We ran vdW-DF3-opt2 on α-gallium oxyhydroxide (Pnma) and found that its ΔEf is -1.68 eV atom⁻¹. Experiment gives GaO(OH) (Pnma) a formation enthalpy of -705.1 kJ/mol (powder, from solubility measurements and heat-capacity entropy). We ran r²SCAN on Al₂Ni₆Tm₃ (Im3̄m) and found that its ΔEf is -0.59 eV atom⁻¹. We ran r2SCAN+rVV10 on RhIn2Sn (P42/mnm) and found that its K0 is 88 GPa. When C₂N₃Ti₄V (Immm) is calculated with r²SCAN, the ρ is 5.38 g/cc, the decomposition energy (negative if stable) is 29 meV per atom, the atomisation energy per atom is 6.77 eV atom⁻¹ and the density of states at the Fermi level is 0.32 per eV per atom. We ran r²SCAN on GaRu₃Y₂ (R3̄m) and found that its V/N is 17.9 Å³ per atom. When Ba₇GdNO₂₃Ti₆Zr₂ (Cm) is calculated with r²SCAN (remark: the magnetic order is undecided), the magnetic moment is 0.17 μ_B/atom. We ran PBEsol on Ni₂SY₂ (R3̄m) and found that its V/N is 18.6 Å³ per atom. When calcium hexaboride (CaB₆) (Pm3̄m) is calculated with r²SCAN, the V/N is 10.1 Å³ per atom. In the lab, it shows a volume of 10.17 Å³/atom (diffraction). When CdHoRbSe₃ (Cmcm) is calculated with r2SCAN+rVV10, the crystal elongation from the Wulff construction is 1.04, the flatness of the Wulff polyhedron is 1.5, the percentage of total facet area from the dominant form in the equilibrium morphology is 29 %, the ⟨γ⟩_Wulff is 0.49 J/m2, the nanoparticle formation energy (size 5 nm) is -1.460 eV atom⁻¹ and the Wulff shape sphericity Ψ is 0.90. When AsRb₃Se₃ (P2₁3) is calculated with r2SCAN+rVV10, the magnetic moment is 0.00 μ_B/atom. We ran r²SCAN on C₂HfTi₂ (R3̄m) and found that its theoretical electronic band gap is 0.00 eV. When the (311) surface of Cu3AuI4 (P-43m) is calculated with r2SCAN+rVV10, the γ_surf is 0.24 J/m2. When Ga₃N₅TiZn (P1) is calculated with r2SCANh, the theoretical electronic band gap is 3.54 eV. When ordered Sc₀.₂₅Al₀.₇₅N (Cmmm) is calculated with r²SCAN, the magnetic moment is 0.00 μ_B/atom. We ran r²SCAN on CuSbTe (I4₁md) and found that its ΔEf is 0.02 eV atom⁻¹. We ran r²SCAN on Ca₃Mg₂Te₅ (P6₃/mmc) and found that its high-frequency dielectric constant ε∞ (r2SCAN) is 6.46. We ran r²SCAN on HgMnPd (Cc) (remark: the magnetic order is undecided) and found that its largest site-resolved magnetic moment is 4.22 μ_B, its magnetic polarization J is 0.00 T, its abs(P(EF)) is 0.00 % and its energy gain of the FM state over the most stable alternative spin configuration is -4.9 meV per magnetic atom. We ran r²SCAN on ordered Ba₀.₅Sr₀.₅TiO₃ (P4/mmm) and found that its V/N is 12.3 Å³ per atom. When a fluorine interstitial defect in scandia (Sc₂O₃) (Pna2₁) is calculated with r2SCAN, against HSE06's band edges, the position of the defect's donor level below E_CBM is 4.19 eV, the distance of the deepest charge transition level from the closer band edge is 1.81 eV and the acceptor energy level EA measured from the top of the valence band is 1.81 eV. We ran r²SCAN on Mo2CoAs3 (P21/m) and found that its ΔEf is -0.23 eV atom⁻¹. We ran HSE06 on ordered CsScTe₁.₅S₀.₅ (P3m1) and found that its theoretical smallest direct gap is 1.90 eV and its theoretical band gap in the presence of spin-orbit coupling is 0.92 eV. When the (010) face of As₃CdISi₂ (Ama2) is calculated with r2SCAN+rVV10, the WF is 5.15 eV. We ran r²SCAN on ordered K₀.₅Na₀.₅SrTiTaN₄ (Pm) and found that its ΔEf is -1.30 eV atom⁻¹. We ran HSE06 on B₂BeO₄ (Cc) and found that its theoretical smallest direct gap is 9.89 eV.